Compound & Space group & System & Theory & Remark & Calculated band gap [eV] & measured \\
\hline
MgTiGa6 & P4/mmm & - & AM05 & - & 0.00 & - \\
CuMnAs & P4/nmm & - & WC & not the ground state & 0.00 & - \\
SrPbMgO2ICl & Cm & - & MGGAC & - & 3.52 & - \\
Ba3CaSbTe2Cl & Immm & - & DFT-HSE06 & - & 1.23 & - \\
Al2S2ClBr & Cm & +1.2% biaxial strain in the (010) plane & HSE06+D3 & - & 4.46 & - \\
Ca2PtZn & Amm2 & - & DFT-r2SCAN & - & 0.00 & - \\
ZrNi2P2 & I4/mmm & - & DFT-HSE06 & - & 0.00 & - \\
Ga5P2As2Sb & R3m & keeping the In5P2As2Sb lattice & DFT-HSE06 & - & 0.00 & - \\
SmCu2Ge2 & I4/mmm & - & HISS & not the ground state & 0.00 & - \\
Au2In2BiSb & P-4m2 & under biaxial strain of +1% in the (001) plane & r2SCAN+SOC & - & 0.00 & - \\
CdHg2Te3 & Cmc2_1 & - & DFT-PBEsol & - & 0.00 & - \\
rock-salt GaTe & Fm-3m & +2.25% shear strain between [001] and [110] & DFT-HSE06 & - & 0.00 & unstrained GaTe (C2/m): band gap 1.69 eV (298 K) \\
CsHf2N3 & P-3m1 & - & DSH & - & 2.20 & - \\
ZrTiF4 & Pm & - & r2SCAN+rVV10 & - & 1.50 & - \\
TaSnSe2 & P-6m2 & -0.75% uniaxial strain along [1-100] & DFT (LDA) & - & 0.00 & - \\
MgLaNi2P2 & P-3m1 & - & DFT-HSE06 & - & 0.00 & - \\
2H-tin disulfide & P-3m1 & +0.8% uniaxial strain parallel to [11-20] & HSE06+D3(BJ) & - & 2.25 & unstrained SnS2 (P-3m1): band gap 2.28 eV (single crystal, 300 K, indirect, XPS and IPES) \\
MgMoN2 & P6_3/mmc & (10-10) plane strained biaxially by -4.5%, remaining dimensions unchanged & DFT-PBEsol & - & 0.78 & - \\
Zn5S3SeTe & R3m & under biaxial strain of +1.5% in the (10-10) plane & DFT-PBEsol & - & 0.00 & - \\
SrTaNO2 & Ima2 & - & MS2 & - & 1.05 & SrTaNO2 (tetragonal perovskite, I4/mcm): band gap 2.1 eV (powder, diffuse reflectance) \\
AgCNS & C2/c & at 16 GPa & MN15 & - & 4.28 & AgCNS (C2/c): band gap 3.4 eV (powder, nanostructure, diffuse reflectance) \\
InGaZnO4 & R3m & - & DFT-r2SCAN & - & 1.77 & InGaZnO4 (R-3m): band gap 3.27 eV (powder, optical gap) \\
Ba2SrW2O9 & R-3m & - & DFT-HSE06 & - & 4.10 & - \\
Hf2N2Se & P6_3/mmc & under biaxial strain of +0.75% in the (0001) plane & DFT-HSE06 & - & 1.47 & - \\